First-principles data

Ni₅CoFeMn (#25), +1.2% equibiaxial strain in (001) / DFT (PBEsol) / net magnetization: 1.3 μB/atom
AlMn₃C (#221) / DFT (PBE) / net magnetization: 0.7 μB/atom [expt.: saturation moment per atom 0.726 μB (powder, 77 K, Faraday balance)]
gaspéite (NiCO₃), under +4.5% shear between [112̄0] and [11̄00] / DFT (PBEsol) / net magnetization: 0.0 μB/atom
Mn₂CO₄ (#70) / PBE+U / net magnetization: 0.0 μB/atom
CaCu5-type LaNi5 (P6/mmm) / DFT (PBE) / net magnetization: 0.2 μB/atom
CoTi (#123), pressure: 9 GPa / DFT (PBEsol) (remark: doubtful) / net magnetization: 0.2 μB/atom
CoAl (P-6m2) / DFT (PBE) / net magnetization: 0.4 μB/atom
ReK₂Cl₃Br₃ (#160) / DFT (LDA) / net magnetization: 0.3 μB/atom
FeBr₂, 2D slab, +2% in-plane biaxial strain / LDA (VWN) / net magnetization: 1.3 μB/atom
CrRb₂F₆ (#225) / DFT (PBE) / net magnetization: 0.2 μB/atom
CuAsF₄ (#65), pressure: 12 GPa / PBE+D4 / net magnetization: 0.0 μB/atom
Fe₄Mn₈B (#227) / DFT (PBE) / net magnetization: 0.8 μB/atom
Co₅Mn₁₂Eu₂ (#166) / PBE+U / net magnetization: 0.1 μB/atom
MnVSi₃ (#63) / DFT (PBE) / net magnetization: 0.4 μB/atom
Ti₃TaO₈ (#21) / DFT (PBE) / net magnetization: 0.0 μB/atom
FeCo (#65), -3% equibiaxial strain in (001) / DFT (PBEsol) / net magnetization: 2.1 μB/atom [expt.: FeCo (Pm-3m): net moment 2.42 μB/atom (at room temperature, by vibrating sample magnetometry, on an annealed powder)]
NiFe₂ (#164), -3.6% equibiaxial strain in (0001) / DFT (PBE) / net magnetization: 1.9 μB/atom
cubic perovskite NiKF₃ (#221), (001) plane strained biaxially by +1.5%, remaining dimensions unchanged / DFT (r2SCAN) (remark: not the ground state) / net magnetization: 0.4 μB/atom
Cu₅Ag₂Mn₃ (#123), lattice fixed to that of Mn₃Ag₂Zn₅ / DFT (LDA) / net magnetization: 1.1 μB/atom
Ni₉Fe₂Mn (#123) / MS2 / net magnetization: 1.4 μB/atom
Co₃O₄ (#227), -2.25% equibiaxial strain in (111) / DFT (PBEsol) (remark: not the ground state) / net magnetization: 0.4 μB/atom
TaRuBa₂O₆ (#123) / DFT (PBEsol) / net magnetization: 0.1 μB/atom
MnTiCa₂O₆ (#123) / DFT (LDA) (remark: not the ground state) / net magnetization: 0.3 μB/atom
Co (#225) / WC / net magnetization: 1.6 μB/atom [expt.: saturation moment per atom 1.75 μB (fcc, 0 K)]